In the lab, As2O3 (senarmontite type, Fd-3m) at ambient pressure shows a static permittivity of 3.3. Within r²SCAN, trigonal As2O3 (space group P31c, no. 159) (at a pressure of 5 GPa) is found to have a static dielectric constant ε0 of 11.2.
monoclinic ordered Ba0.5Sr0.5Au2AgZn2 (space group C2/m, no. 12) was studied in r2SCAN+SOC, where its mean density of states in a window of roughly ±0.4 eV centred on EF equals 0.337 states/eV per atom.
rhombohedral BaMgTe2 (space group R3m, no. 160) was studied in PBEsol+D3(BJ), where its E_form equals -1.31 eV per atom.
monoclinic ordered MgSe0.75Te0.25 (space group Cm, no. 8) was studied in r²SCAN, where its theoretical density equals 3.417 g cm⁻³, its average nearest-neighbor distance ⟨dNN⟩ equals 2.603 Å, its lattice parameter along the a axis equals 15.80 Å, its b equals 4.314 Å, its length of lattice vector c equals 7.456 Å and its β (conventional cell) equals 118.0 °.
Within OFR2, tetragonal RuPb2 (space group I4/mcm, no. 140) is found to have a cell volume per atom of 21.4 Å³ per atom.
Within GGA-PBEsol, rhombohedral TaZrC2 (space group R3m, no. 160) (in the TaNbC2 lattice) is found to have a mean density of states in a window of roughly ±0.2 eV centred on EF of 0.443 states/eV per atom, an average band velocity magnitude at EF of 3.770 10⁵ m/s, a directionally averaged bare plasma frequency of 4.079 eV, a free-carrier plasma energy in the ab plane of 4.477 eV, a Drude plasma frequency for light polarized along c of 3.136 eV and a bulk resistivity × MFP, directional mean of 12.18 10⁻¹⁶ Ω m².
tetragonal ordered Sc0.2In0.8N (space group I-4m2, no. 119) was studied in PET-OMat-S+D3(BJ) (machine-learned potential), where its min. optical phonon freq. at Γ (imag. as negative) equals 73.25 cm^-1, its κl,avg (300 K) equals 49.49 W/(m·K), its lattice contribution to the thermal conductivity normal to the c axis at 300 K equals 59.86 W/(m·K) and its mean phonon thermal conductivity κph at 300 K, excluding phonon-isotope scattering equals 49.82 W/(m·K).
Within DFT-LDA, In3P2As (space group C222) is found to have a cell volume per atom of 25.5 Å³ per atom.
tetragonal Ba10LaEu (space group I4/mmm, no. 139) was studied in r²SCAN, where its calculated E_gap equals 0.00 eV.
Within DFT-LDA, cubic TiRh2In (space group Fm-3m, no. 225) (remark: without LO-TO splitting) is found to have an ω_max(Γ) of 208 cm^-1.
triclinic ordered AgCdInTe0.5Se2.5 (space group P1, no. 1) (in the Ag2Zn2In2TeSe5 lattice) was studied in GGA-PBEsol (remark: without LO-TO splitting), where its ω_max(Γ) equals 237 cm^-1.
Within HSE, W4SeTe7 (space group Cm) is found to have a calculated E_gap of 1.20 eV.
triclinic AuO2F6 (space group P-1, no. 2) was studied in PBEsol+SOC, where its net magnetization equals 0.11 μB per atom.
tetragonal RhCuAl3 (space group I4mm, no. 107) was studied in GGA-PBEsol, where its cell volume per atom equals 13.8 Å³ per atom.
Within PET-OMAD-S (machine-learned potential), rhombohedral ordered In0.6Ga0.2Al0.2P (space group R3m, no. 160) is found to have a bulk modulus B of 70 GPa.
cubic CaCu4In (space group F-43m, no. 216) was studied in PBEsol+D3(BJ), where its E_form equals -0.20 eV per atom.
Within r2SCAN+SOC, hexagonal SrHgSn (space group P63mc, no. 186) (under uniaxial strain of -1% in the [0001] direction) is found to have a mean density of states in a window of roughly ±0.2 eV centred on EF of 0.117 states/eV per atom, an E(ε) − E(0) of 0.119 meV per atom and an axial stress under uniaxial loading (tensile positive) of -0.138 GPa.
Sr2RuTlO6 (space group Fm-3m) was studied in GGA-PBEsol (remark: not the ground state), where its min. optical phonon freq. at Γ (imag. as negative) equals -214.3 cm^-1.
When unstrained GeSe (Pnma) is measured, the volume is 22.91 Å³/atom (diffraction). Within DFT-LDA, orthorhombic GeSe (under uniaxial strain of +1% in the [010] direction) is found to have a cell volume per atom of 21.8 Å³ per atom.
monoclinic AuAsCO (space group P21/m, no. 11) was studied in rVV10, where its bulk modulus B equals 14 GPa.
orthorhombic CoPtB2 (space group Amm2, no. 38) was studied in PBEsol+SOC, where its mean density of states in a window of roughly ±0.2 eV centred on EF equals 0.437 states/eV per atom.
hexagonal YCu2Ga3 (space group P6/mmm, no. 191) was studied in PET-MAD-S 1.6 (machine-learned potential), where its cell volume per atom equals 16.1 Å³ per atom.
tetragonal MoSbBi (space group I4/mmm, no. 139) (at a pressure of 1 GPa) was studied in r2SCAN+D3(BJ), where its cell volume per atom equals 24.6 Å³ per atom.
monoclinic K2Cd2OSe2 (space group C2/m, no. 12) ((010) in-plane biaxial strain of -3%) was studied in r2SCAN+rVV10, where its cell volume per atom equals 23.6 Å³ per atom.
MgFeF6 (space group R-3) (+2.4% biaxial strain in the (0001) plane, other dimensions held) was studied in PET-OMat-S (machine-learned potential), where its min. optical phonon freq. at Γ (imag. as negative) equals 88.90 cm^-1.
monoclinic ordered GeS0.5Se0.25Te0.25 (space group Cm, no. 8) was studied in HSE, where its calculated min. direct gap equals 0.549 eV.
Within vdW-DF, trigonal RbK2I3 (space group P-3m1, no. 164) is found to have a bulk modulus B of 13 GPa.
monoclinic Ba2PbGeO6 (space group P21, no. 4) was studied in GGA-PBEsol, where its cell volume per atom equals 18.0 Å³ per atom.
Within r2SCAN+SOC, tetragonal Ti3WCN3 (space group P4/mmm, no. 123) is found to have a mean density of states in a window of roughly ±0.2 eV centred on EF of 0.437 states/eV per atom.
Within r2SCAN+rVV10, rhombohedral CdSiBr6 (space group R-3, no. 148) is found to have a cell volume per atom of 26.4 Å³ per atom.
Within DFT-LDA, TaMo2N (space group C2/m) is found to have a mean density of states in a window of roughly ±0.2 eV centred on EF of 0.554 states/eV per atom and an average band velocity magnitude at EF of 4.874 10⁵ m/s.
Within GGA-PBEsol, orthorhombic FeGa (space group Cmcm, no. 63) (remark: not the ground state) is found to have a mean density of states in a window of roughly ±0.2 eV centred on EF of 0.941 states/eV per atom, an average band velocity magnitude at EF of 2.628 10⁵ m/s, a spin polarization ratio near the Fermi energy of -55.48 % and a largest atomic spin magnetic moment of 1.929 Bohr magnetons.